DFT results

| Compound | Symmetry | Method | Remark | Result | lab value |
|---|---|---|---|---|---|
| TlNbOCl4 | C2 | r2SCAN+rVV10 | or more | electron mass in the heaviest direction 50 mₑ | - |
| Hf2SiAs3 | No. 115 | r2SCAN, from the Fermi surface | - | mean plasma frequency 3.87 eV | - |
| AgSn5Sb3P | No. 160 | rev-vdW-DF2 | - | density 6.79 g/cm³; states at Fermi level 0.43 per eV per atom | - |
| HgTlSb | No. 194 | r2SCAN+rVV10 | - | volume 30.4 Å³/atom | - |
| SrBr2·H2O | No. 62 | r2SCAN+rVV10 | - | volume 18.5 Å³/atom | - |
| ThOS | P4/nmm | r²SCAN | - | volume 17.9 Å³/atom | volume = 17.62 Å³/atom (100 K, diffraction) |
| 1T-LiTiS2 | No. 164 | r²SCAN | - | energy of formation -1.64 eV/atom | - |
| PtGaSi | No. 216 | r²SCAN | - | density 9.74 g/cm³; energy above competing phases 26 meV/atom; cohesive energy 4.94 eV/atom; states at Fermi level 0.34 per eV per atom | - |
| CaRh6BeSi3 | No. 187 | r²SCAN | - | energy of formation -0.78 eV/atom | - |
| Li2HgSCl2 | No. 36 | r2SCAN, of the electrons alone, at long wavelengths | - | birefringence 0.262; refractive index 1.828 | - |
| RbKO | No. 166 | r2SCAN+rVV10 | - | density 3.37 g/cm³; cohesive energy 2.70 eV/atom | - |
| RbSO2F | No. 8 | r²SCAN | - | density 3.12 g/cm³; energy above competing phases 77 meV/atom; cohesive energy 3.94 eV/atom | - |